Calculated properties

## CdMgSSe (#156), under biaxial strain of -2.4% in the (10-10) plane
r²SCAN results
static εr: 7.8

## niobium (#225)
r²SCAN results
remark: doubtful: it includes the strain energy of another functional's geometry
ΔE vs. BCC: 326.2 meV atom⁻¹

## gamma-TiAl (P4/mmm)
MS2 results
DOS near EF (about ±0.2 eV): 0.799 states/eV per atom
average vF: 4.013 10⁵ m/s

## In8Te2Se5S, freestanding sheet, +3% in-plane uniaxial strain perpendicular to the shortest lattice vector
GGA-PBEsol results
a-axis lattice constant: 4.027 Å
b-axis length: 14.42 Å
mean nearest-neighbour distance: 2.657 Å
thickness d from the bottommost to the topmost atom: 5.613 Å
shortest S–neighbor distance in the first coordination shell: 2.546 Å
distance from S to its farthest first-shell neighbor: 2.555 Å

## SrBPF10 (#189)
GGA-PBE results
mean atomic volume: 13.8 Å³/atom

## NbTiO4 (#119)
LAK results
computed band gap: 0.00 eV

## Mg3S2Se (P3m1), at 3 GPa
revTPSS results
computed direct gap Eg,dir: 3.172 eV

## Ga3Al3N4As2 (#38), at p = 20 GPa
GGA-PBEsol results
DOS near EF (about ±0.4 eV): 0.192 states/eV per atom

## anatase titanium dioxide, under biaxial strain of +1.5% in the (001) plane
GGA-PBEsol results
a-axis lattice constant: 3.830 Å
unit-cell edge length c: 9.360 Å
density: 3.864 g/cm3
mean nearest-neighbour distance: 1.951 Å
shortest O–neighbor distance in the first coordination shell: 1.951 Å
distance from O to its farthest first-shell neighbor: 1.968 Å
experimental value: unstrained TiO2 (anatase, I41/amd): a = 3.8, c = 9.5 Å, density 3.9 g/cm³ (specific gravity)

## In2PSb (R3m), at 1 GPa
GGA-PBE results
a-axis lattice constant: 4.416 Å
unit-cell edge length c: 21.76 Å
density: 5.182 g/cm3
mean nearest-neighbour distance: 2.641 Å
mean bond length between the Sb site and its 4 nearest neighbours: 2.794 Å

## TiZrHf2O8 (#6), under biaxial strain of -2.4% in the (001) plane
PET-MAD-S 1.6 (machine-learned potential) results
mean atomic volume: 11.0 Å³/atom

## IGZO (#160), under biaxial strain of -2.4% in the (0001) plane
GGA-PBEsol results
remark: without LO-TO splitting
highest phonon wavenumber at q = 0 (without LO–TO splitting): 630 cm-1

## Fe2Te3 (P-31c)
r²SCAN results
computed band gap: 0.00 eV

## ordered RuCl2.5Br0.5 (#38)
rev-vdW-DF2 results
ΔEf: -0.71 eV per atom

## GaAl2N2P (P21)
GGA-PBE results
density: 3.703 g/cm3
mean nearest-neighbour distance: 2.004 Å
a-axis lattice constant: 5.858 Å
b-axis length: 5.477 Å
unit-cell edge length c: 5.866 Å
angle between the a and c axes of the conventional cell: 119.5 degrees

## Au7Mo (#229)
GGA-PBE results
mean atomic volume: 18.1 Å³/atom

## Al3Ge2 (#127)
GGA-PBEsol results
mean atomic volume: 17.7 Å³/atom

## spinel tin nitride (#227)
GGA-PBE results
mean atomic volume: 13.5 Å³/atom

## GaIn3Se3S (#156), under biaxial strain of -3% in the (0001) plane
PBE+D3(BJ) results
total energy per atom referenced to zero strain: 15.32 meV atom⁻¹
mean in-plane stress σ∥ (positive = tensile): -2.976 GPa

## alpha-cesium lead bromide, +0.75% shear, axes [001] and [110]
PBE+SOC results
me*: 0.12 m0

## Mg2CaSb2 (#164), -1.2% axial strain in the [1-100] direction
PBE+D3 results
me*: 0.27 m0

## Al3YO6 (#146), ε = +2.4% along [0001], all other strain components zero
PET-OMAD-S (machine-learned potential) results
total energy per atom referenced to zero strain: 5.372 meV atom⁻¹
axial stress under uniaxial loading (tensile positive): 7.323 GPa

## chalcopyrite BeSiAs2
MS2 results
mean atomic volume: 18.9 Å³/atom

## SnCsCl2Br perovskite (#123), under biaxial strain of +3% in the (001) plane
PET-OMAD-S (machine-learned potential) results
mean atomic volume: 36.8 Å³/atom

## Bi3Ir (#204)
PET-OMat-S (machine-learned potential) results
polycrystalline P-wave velocity: 3.307 km s⁻¹
shear sound speed (polycrystalline): 1.801 km s⁻¹
Debye temperature ΘD from the average sound velocity: 193.3 K

## CaH4MgO4, freestanding sheet
optB88-vdW results
E_vac − E_VBM: 4.98 eV

## Heusler SnNi2Li
PET-OMat-S (machine-learned potential) results
mean atomic volume: 13.4 Å³/atom
experimental value: volume 13.25 Å³/atom (diffraction)

## molybdenum trioxide, freestanding sheet, +0.75% equibiaxial in-plane strain
PBE0@PBE results
computed direct gap Eg,dir: 4.958 eV

## niobium monosulfide (#187)
r²SCAN results
a-axis lattice constant: 3.298 Å
unit-cell edge length c: 3.312 Å
density: 6.653 g/cm3
mean nearest-neighbour distance: 2.523 Å
d_min(Nb–any atom): 2.523 Å
experimental value: a = 3.32, c = 3.23 Å (WC type, S-poor, in equilibrium with Nb, X-ray powder diffraction)

## Ga2In2SSe3 (#156)
PBE+D3(BJ) results
computed band gap: 0.59 eV

## Hf3Zr2N5 (Immm), -1.5% uniaxial strain along [010]
rev-vdW-DF2 results
DOS near EF (about ±0.2 eV): 0.285 states/eV per atom

## cadmium oxide (#225)
GGA-PBE results
polycrystalline P-wave velocity: 4.878 km s⁻¹
shear sound speed (polycrystalline): 2.366 km s⁻¹
Debye temperature ΘD from the average sound velocity: 331.2 K
experimental value: Debye temperature 255 K (NaCl structure, diffraction, divalent-ion scattering factors, X-ray Debye-Waller factors)